Calculated properties

At the PET-OMat-S (machine-learned potential) level, ordered Sc<sub>0.75</sub>In<sub>0.25</sub>N [C2/m] (under biaxial strain of +2.25% in the (001) plane, other dimensions fixed) shows a strain-induced change in total energy of 15.64 meV atom⁻¹ and a mean in-plane normal stress in the tension-positive convention of 8.902 GPa.
At the MACE-MPA-0 (machine-learned potential) level, ordered Ga<sub>0.25</sub>Al<sub>0.75</sub>N [Pmm2] shows a volume per atom of 10 Å3/atom.
According to PET-OMat-S (machine-learned potential), EuZn3 [Fm-3m] has a G<sub>H</sub> of 8.69 GPa, a Young's modulus E in the Hill approximation of 24.59 GPa, a single-crystal elastic constant C11 of 63.39 GPa, a single-crystal elastic constant C12 of 40.41 GPa, a single-crystal elastic constant C44 of 7.20 GPa and a Poisson's ratio (Voigt–Reuss–Hill average) of 0.415.
According to LDA, 21R-SiC [R3m] (+1% biaxial strain in the (11-20) plane) has a volume per atom of 10 Å3/atom. Experimentally, unstrained SiC (P3m1) has a volume of 10.35 Å³/atom (diffraction).
According to HSE, a sheet of zinc monoxide (ZnO) has an ionization potential (IP) of 5.2 eV.
According to PET-OMat-S+D3(BJ) (machine-learned potential), Sn<sub>5</sub>Ge<sub>6</sub>Si<sub>3</sub> [R3m] (under biaxial strain of -1% in the (0001) plane) has a strain-induced change in total energy of 1.971 meV atom⁻¹ and a mean in-plane normal stress in the tension-positive convention of -1.216 GPa.
According to GGA-PBE, V2CO [R-3m] (+2% biaxial strain in the (0001) plane, other dimensions held) has an electronic density of states at the Fermi level N(E<sub>F</sub>) of 0.560 states/eV per atom, an avg. Fermi velocity v<sub>F</sub> of 3.789 10⁵ m/s and a mean in-plane normal stress in the tension-positive convention of 10.95 GPa.
At the r2SCAN+rVV10 level, a sheet of MoReS<sub>2</sub>Te<sub>2</sub> shows a N(E) within ~0.2 eV of E<sub>F</sub> of 0.457 states/eV per atom.
According to PET-OMat-S+D3(BJ) (machine-learned potential), Ga<sub>8</sub>Te<sub>2</sub>Se<sub>3</sub>S<sub>3</sub> [Cm] has a volume per atom of 25 Å3/atom.
At the LDA level, FeNiO<sub>2</sub> [C2/m] (remark: doubtful: the average over energy may be far from the value at the Fermi level itself, and can even change the other way) shows a N(E) within ~0.4 eV of E<sub>F</sub> of 0.802 states/eV per atom.
According to r²SCAN, ScAg2 [P6/mmm] (at 3 GPa) has a lowest zone-center optical phonon frequency (negative if imaginary) of 42.37 1/cm.
According to GGA-PBE, YCo<sub>2</sub>Ge<sub>2</sub> [I4/mmm] has a volume per atom of 16 Å3/atom.
At the revTPSS level, Ga<sub>3</sub>P<sub>2</sub>Sb [P3m1] shows a N(E) within ~0.2 eV of E<sub>F</sub> of 0.026 states/eV per atom.
At the GGA-PBEsol level, RbAg<sub>4</sub>In<sub>6</sub> [P-6m2] (at p = 4 GPa) shows a theoretical E<sub>gap</sub> of 0.0 eV.
According to HSE06@PBE, InGa<sub>3</sub>Te<sub>2</sub>Se<sub>2</sub> [P3m1] (uniaxial strain ε = +2% along [0001]) has a theoretical E<sub>gap</sub> of 0.5 eV.
At the MACE-MPA-0 (machine-learned potential) level, HfZrGe<sub>2</sub>O<sub>8</sub> [I-4] shows a single-crystal elastic constant C44 of 72.73 GPa, a Poisson's ratio (Voigt–Reuss–Hill average) of 0.312, an isotropic aggregate V<sub>P</sub> of 6.869 km/s, a S-wave velocity of the polycrystalline material of 3.591 km/s and a Debye temperature (elastic) of 542.6 K.